First-principles data

Q: What does PET-OMAD-S (machine-learned potential) give for Ge₃Si₂C (space group P3m1) (remark: without LO-TO splitting)?
A: The highest optical phonon frequency at Γ is 712 1/cm.

Q: What does PBEsol give for AlB2-type HfB2 (space group P6/mmm)?
A: The spectral reflectance at 589 nm is 52.80 % and the RI at 589 nm is 3.628.

Task: estimate the HSE06 result for PbGe₂SeTe₂ (space group I4/mmm).
Answer: calculated electronic band gap 0.80 eV

Task: estimate the MACE-MPA-0 (machine-learned potential) result for Co₅NiSi₆ (space group C2/m).
Answer: lowest zone-center optical phonon frequency (negative if imaginary) 104.8 1/cm

Q: What does TASK give for W3VMn8 (space group P3m1) (+1.2% biaxial strain in the (0001) plane)?
A: The calculated electronic band gap is 0.00 eV.

Q: What does HSE06 give for MnCoIn (space group I4mm)?
A: The V/N is 16.1 Å³ per atom.

Task: estimate the PBEsol result for Au₅In₂Sn₂ (space group P3̄m1) (remark: doubtful).
Answer: DOS within ~0.2 eV of EF 0.350 states/eV per atom

Task: estimate the HISS+SOC result for Ti₄AuTl₃ (space group P4/mmm).
Answer: DOS within ~0.2 eV of EF 0.621 states/eV per atom

Task: estimate the SevenNet-0 (machine-learned potential) result for Pt₇GeSi₆ (space group P4/mmm) (remark: doubtful: it relaxed to a cell whose proportions differ from the given one's by over 8%).
Answer: V/N 15.1 Å³ per atom

Task: estimate the PBEsol result for BaCa₃O₄ (space group Pm3̄m) (in the SrCa₃O₄ lattice).
Answer: calculated electronic band gap 1.65 eV

Task: estimate the r²SCAN+rVV10 result for Ge₂Ga₂Te₅ (space group P3̄m1) ((0001) in-plane biaxial strain of +1%, no out-of-plane cell relaxation).
Answer: mean nearest-neighbour (NN) spacing 2.828 Å, min. Ge–1NN distance 2.895 Å and maximum first-shell bond length around germanium 2.961 Å

Task: estimate the PBEsol+D3 result for Rb₂GeClBr₅ (space group I4mm).
Answer: calculated electronic band gap 0.95 eV

Q: What does HSE06 give for La₂Rh₄IrAs₃ (space group P4̄m2) (remark: doubtful: it includes the strain energy of another functional's geometry)?
A: The E_form is -0.96 eV per atom.

Task: estimate the PBEsol result for LaFeSi (space group P4/nmm) (under biaxial strain of +3% in the (100) plane).
Answer: V/N 20.0 Å³ per atom

In the lab, GaTe (P63/mmc) shows a smallest direct gap of 1.45 eV (film, optical transmission).
Q: What does LDA give for hexagonal gallium(II) telluride (space group P6₃/mmc) (pressure: 2 GPa)?
A: The calculated electronic band gap is 0.00 eV.

Q: What does PBEsol give for Mg2Zr2Mn (space group I4/mmm) (-2% uniaxial strain along [110])?
A: The V/N is 19.9 Å³ per atom.

Task: estimate the LDA result for PbS₂ (lead disulfide) (space group Pnma) (remark: doubtful: it includes the strain energy of another functional's geometry).
Answer: E_form -0.32 eV per atom

Experimentally, unstrained ZnO (wurtzite, P63mc) has a band gap of 3.37 eV.
Q: What does PBEsol+D3 give for ZnO (zinc(II) oxide) (space group R3m) (under biaxial strain of -3% in the (101̄0) plane)?
A: The calculated minimum direct band gap is 0.815 eV.

Task: estimate the LDA result for HfNbMoS₆ (space group R3) (remark: not the ground state; doubtful).
Answer: V/N 17.9 Å³ per atom

Task: estimate the AM05 result for BePb3S4 (space group I-42m).
Answer: CBM effective mass 0.90 mₑ

Q: What does PBEsol give for Mn₂NiIn₃ (space group P4/mmm) ((110) in-plane biaxial strain of +3%, no out-of-plane cell relaxation)?
A: The DOS within ~0.2 eV of EF is 0.658 states/eV per atom, the spin polarization around the Fermi energy is -31.58 %, the highest spin moment of any atom is 3.307 μB, the elastic strain energy is 17.36 meV/atom and the average in-plane normal stress (+ tensile, − compressive) is 5.765 GPa.

Task: estimate the PBEsol result for NbRuCoGa (space group F4̄3m).
Answer: single-crystal elastic constant C12 209.9 GPa, single-crystal elastic constant C44 104.4 GPa, highest spin moment of any atom 0.816 μB, Poisson's ratio (Voigt–Reuss–Hill average) 0.372, longitudinal acoustic velocity (polycrystalline average) 5.684 km/s and polycrystalline transverse sound velocity 2.566 km/s

Task: estimate the PBEsol+SOC result for FeCo₃ (space group P4/mmm).
Answer: net magnetization 1.94 μB per atom

Q: What does rVV10 give for C₃H₉In (space group P4₂/n) (pressure: 3 GPa)?
A: The lowest zone-center optical phonon frequency (negative if imaginary) is -111.0 1/cm.